β-zinc(II) oxalate
functional: DFT (r2SCAN)
remark: without LO-TO splitting
highest phonon wavenumber at q = 0 (without LO–TO splitting): 1635 cm-1

Co$_4$B$_6$O$_{13}$ [I$\bar{4}$3m]
functional: r2SCAN+U
remark: without LO-TO splitting
highest phonon wavenumber at q = 0 (without LO–TO splitting): 1081 cm-1

In$_2$YRbCl$_6$ [R3]
functional: r2SCAN+rVV10
remark: has imaginary modes; without LO-TO splitting
highest phonon wavenumber at q = 0 (without LO–TO splitting): 267 cm-1

BaBe2(BO3)2 [Fddd]
functional: DFT (r2SCAN)
remark: without LO-TO splitting
highest phonon wavenumber at q = 0 (without LO–TO splitting): 1399 cm-1

hafnium(IV) oxide [Pbca]
functional: DFT (r2SCAN)
remark: without LO-TO splitting
highest phonon wavenumber at q = 0 (without LO–TO splitting): 792 cm-1
measured: HfO2 (P21/c): highest zone-centre phonon 773 cm⁻¹ (Raman scattering)

ordered Ba$_{0.5}$Sr$_{0.5}$Te [R$\bar{3}$m]
functional: r2SCAN+rVV10
remark: without LO-TO splitting
highest phonon wavenumber at q = 0 (without LO–TO splitting): 136 cm-1

Al$_3$MnMg$_2$S$_8$ [R$\bar{3}$m]
functional: DFT (r2SCAN)
remark: without LO-TO splitting
highest phonon wavenumber at q = 0 (without LO–TO splitting): 415 cm-1

half-Heusler RuTaSb
functional: DFT (r2SCAN)
remark: without LO-TO splitting
highest phonon wavenumber at q = 0 (without LO–TO splitting): 233 cm-1